Calculated properties

Formula  Symmetry  Case  observed  Method  Calculated band gap Eg [eV]
GaCsTeS  Cc, monoclinic  -  -  HSE06  3.15
Co4Rh  Immm, orthorhombic  -  -  r²SCAN+rVV10  0.00
wurtzite CdS  P63mc  -  band gap 2.42 eV (bulk)  PBE0@PBE  2.88
Cd5S3SeTe  R3m, rhombohedral  (11-20) surface, 6.4 Å thick film  -  PBE+D3(BJ)  1.64
Sb2SeTe2  R3m, rhombohedral  atomically thin sheet, 3-layer stack  bulk Sb2SeTe2 (alloy, R-3m): band gap 0.24 eV (300 K, infrared transmission)  HSE06@PBE  0.31
ZnSiN2  P3m1, trigonal  (11-20) surface, 9.2 Å thick film  -  LDA  1.06
scheelite ThGeO4  -  (001) surface, 5.7 Å thick film  -  HSE06  5.37
InYO3  R32, rhombohedral  -  InYO3 (P63cm): band gap 3.8 eV (powder, diffuse reflectance edge)  HSE06@PBE  4.17
LaSO  Cmce, orthorhombic  (110) surface, 13.4 Å thick film  bulk LaSO (Cmce): band gap 2.56 eV (powder, diffuse reflectance)  HSE06+D3(BJ)  2.70
Y2ScAlO6  P-6m2  -  -  PBEsol  3.10
Mo3NbTaTi  Cmm2, orthorhombic  (010) surface, 6.8 Å thick film  -  LDA  0.00
MgSrF4  P4/mmm, tetragonal  -  -  PBE  5.87